DFT results

compound; space group; functional; remark; result; experiment
Rh(111) on MgCO3(10−14) (calcite structure); -; r²SCAN+rVV10; this method failed a lab check: a work of adhesion's change between two substrates; "work of separation 0.660 J/m²; work of adhesion (at most twice the metal's surface energy) 0.665 J/m²; contact angle 139 degrees"; -
a-ZrO2–Ir3Ta interface; -; r2SCAN; "a learned potential made the glass; this method failed a lab check: effective work function on HfO₂"; effective work function 4.51 eV; -
Ta8CoSi3; P4/mcc; r2SCAN; -; energy of formation -0.51 eV/atom; -
cubic Au(100)/cubic NaF(100) interface; -; r²SCAN+rVV10; -; "shortest distance across 2.85 Å; interface dipole 0.736 eV"; -
Fm-3m RbF(100) on R-3m NaErS2(10-14); -; r²SCAN+rVV10; -; "work of separation 0.733 J/m²; shortest distance across 2.23 Å; interface dipole -3.49 eV"; -
Ca4Bi3Sb; #156; PBEsol; -; bulk modulus 36 GPa; -
Hf4Ta2AlC5; #189; r2SCAN; -; net moment 0.00 μB/atom; -
Pnma SrZrO3(101) on Fd-3m Si(100); -; r²SCAN+rVV10; -; "shortest distance across 1.69 Å; interface dipole -1.94 eV"; -
cubic NaF(100)/tetragonal AgInTe2(001) heterojunction; -; r²SCAN+rVV10 with HSE06 band edges; -; "valence offset (film less substrate) -3.07 eV; conduction offset (film less substrate) 4.97 eV"; -
cubic Au(111)/cubic Bi2Sn2O7(110) interface; -; r²SCAN+rVV10; -; "shortest distance across 2.21 Å; interface dipole 0.440 eV"; -
I4/mmm Cs2HgO2(001) on Fm-3m PbS(100); -; r²SCAN+rVV10 with HSE06 band edges; -; "valence offset (film less substrate) 0.240 eV; conduction offset (film less substrate) 3.20 eV"; -
P63/mmc PtSb(10-10) on P21/c HfO2(10-1); -; r²SCAN+rVV10; this method failed a lab check: work of separation; work of separation 0.562 J/m²; -
Fe(110)/MgO(001) (rock salt structure); -; r²SCAN+rVV10; this method failed a lab check: a work of adhesion's change between two substrates; "work of separation 0.900 J/m²; work of adhesion (at most twice the metal's surface energy) 0.896 J/m²; contact angle 133 degrees"; Fe on MgO: work of adhesion = 1.11 J/m² (liquid metal, in vacuum, sessile drop contact angle)
hexagonal GaN(0001)A/trigonal CaMg2N2(0001) heterojunction, coincidence cell 2; -; r²SCAN+rVV10 with HSE06 band edges; -; "valence offset (film less substrate) 0.337 eV; conduction offset (film less substrate) 0.230 eV"; -
X2-Y2SiO5; -; HSE06; -; calculated band gap 6.51 eV; optical gap = 6.69 eV (8 K)
amorphous SiO2/HfO2 with a mixed-oxide dipole layer (50% La, 50% V); -; r2SCAN; a learned potential made the glass; "added thickness 3.24 Å; energy per cation from its crystalline oxide -0.578 eV"; -
film of cubic Cu(111) on SiO2(101) [P4_12_12], coincidence cell 2; -; r²SCAN+rVV10 with HSE06 band edges; this method failed a lab check: a barrier's change between two metals on one substrate; "electron barrier 3.23 eV; hole barrier 4.33 eV"; Cu on SiO2 (amorphous): Schottky barrier for electrons = 3.8 eV (film, SiO2 electron affinity taken as 0.9 eV, C-V)
hexagonal AlN(11-20)/tetragonal Si3Ge(112) [diamond structure (110)] heterojunction; -; r²SCAN+rVV10 with HSE06 band edges; -; "valence offset (film less substrate) -3.06 eV; conduction offset (film less substrate) 1.76 eV"; -
cubic ScPt3(111)/rhombohedral Al2O3(0001) interface; -; r²SCAN+rVV10; -; "shortest distance across 2.14 Å; interface dipole 0.761 eV"; -
Ta5WC3; #156; r2SCAN; -; net moment 0.00 μB/atom; -
orthorhombic SnS(100)/rhombohedral RbLuS2(10-14) heterojunction, coincidence cell 2; -; r²SCAN+rVV10 with HSE06 band edges; -; "valence offset (film less substrate) 0.965 eV; conduction offset (film less substrate) -1.04 eV"; -
film of hexagonal Hf(0001) on InSe(0001) [P6_3/mmc]; -; r²SCAN+rVV10 with HSE06 band edges; this method failed a lab check: a barrier's change between two metals on one substrate; "electron barrier 0.542 eV; hole barrier 0.580 eV"; -
cubic SrF2(111)/trigonal Li2CeP2(0001) heterojunction; -; r²SCAN+rVV10 with HSE06 band edges; -; "valence offset (film less substrate) -5.27 eV; conduction offset (film less substrate) 2.37 eV"; -
cubic ZnS(100)/tetragonal SrBr2(001) heterojunction; -; r²SCAN+rVV10 with HSE06 band edges; -; "valence offset (film less substrate) 0.588 eV; conduction offset (film less substrate) -1.52 eV"; -